germanium disulfide [#43] / r²SCAN / length of lattice vector a 11.19 angstrom / b 22.71 angstrom / unit-cell parameter c 7.921 angstrom [expt.: a = 11.66, b = 22.34, c = 6.86 Å (diffraction, on the paper's own axes)]
cadmium stannate [#55], Ge substituting for Sn (Ge_{Sn}), 1 in 4 / r²SCAN / length of lattice vector a 5.565 angstrom / b 9.866 angstrom / unit-cell parameter c 3.158 angstrom / ⟨d⟩ from the doped site to its 6 NNs 1.949 angstrom / volumetric strain based on volume per atom -2.356 %
ZrPd₂In [#123] / r²SCAN / length of lattice vector a 3.411 angstrom / unit-cell parameter c 6.342 angstrom / theoretical density 9.428 g cm⁻³ / nearest-neighbor distance averaged over all atoms 2.855 angstrom / closest atom–atom distance 2.823 angstrom
β-molybdenum diboride [#166], Zn substituting for Mo (Zn_{Mo}), 1 in 8 / r²SCAN / length of lattice vector a 3.009 angstrom / unit-cell parameter c 21.00 angstrom / ⟨d⟩ from the doped site to its 10 NNs 2.399 angstrom / volumetric strain based on volume per atom 0.311 %
In2Al3N5 [C2], Zn substituting for Al (site 1 of 2), 1 in 9 / r²SCAN / length of lattice vector a 10.31 angstrom / b 4.654 angstrom / unit-cell parameter c 7.292 angstrom / ⟨d⟩ from the doped site to its 4 NNs 2.022 angstrom / volumetric strain based on volume per atom 1.010 %
Sc3ZrGa12 [P4/mmm] / r²SCAN / length of lattice vector a 4.071 angstrom / unit-cell parameter c 16.34 angstrom
Sc2Co2Si [P-1] / r²SCAN / length of lattice vector a 5.018 angstrom / b 5.050 angstrom / unit-cell parameter c 7.013 angstrom
LiInS2 [Pna21] / HSE / length of lattice vector a 6.933 angstrom / b 8.097 angstrom / unit-cell parameter c 6.523 angstrom / theoretical density 3.372 g cm⁻³ / nearest-neighbor distance averaged over all atoms 2.450 angstrom / closest atom–atom distance 2.443 angstrom [expt.: a = 6.874, b = 8.033, c = 6.462 Å (orthorhombic wurtzite-type (beta-NaFeO2 type), Pna21 setting, X-ray diffraction, on the paper's own axes), density 3.54 g/cm³ (orthorhombic)]
RuCo₂Ag [#156] / r²SCAN / length of lattice vector a 2.650 angstrom / unit-cell parameter c 8.703 angstrom / theoretical density 10.25 g cm⁻³ / nearest-neighbor distance averaged over all atoms 2.502 angstrom / closest atom–atom distance 2.409 angstrom
barium triselenide [#18], P substituting for Se (P_{Se}) (site 2 of 3), 1 in 24 / r²SCAN / length of lattice vector a 8.754 angstrom / b 10.70 angstrom / unit-cell parameter c 5.307 angstrom / average distance from the dopant site to its nearest neighbor 2.266 angstrom / volumetric strain based on volume per atom 0.418 %
Pt₅In [#189], Co substituting for Pt (Co_{Pt}) (next to 3 In and 9 Pt), 6.67% Co / r²SCAN / length of lattice vector a 4.852 angstrom / unit-cell parameter c 4.661 angstrom / ⟨d⟩ from the doped site to its 12 NNs 2.777 angstrom / volumetric strain based on volume per atom -0.905 %
ZrAg5 [P4/mmm], Cd substituting for Ag (site 3 of 3), 1 in 20 / r²SCAN / length of lattice vector a 2.985 angstrom / unit-cell parameter c 12.26 angstrom / ⟨d⟩ from the doped site to its 12 NNs 2.993 angstrom / volumetric strain based on volume per atom 0.644 %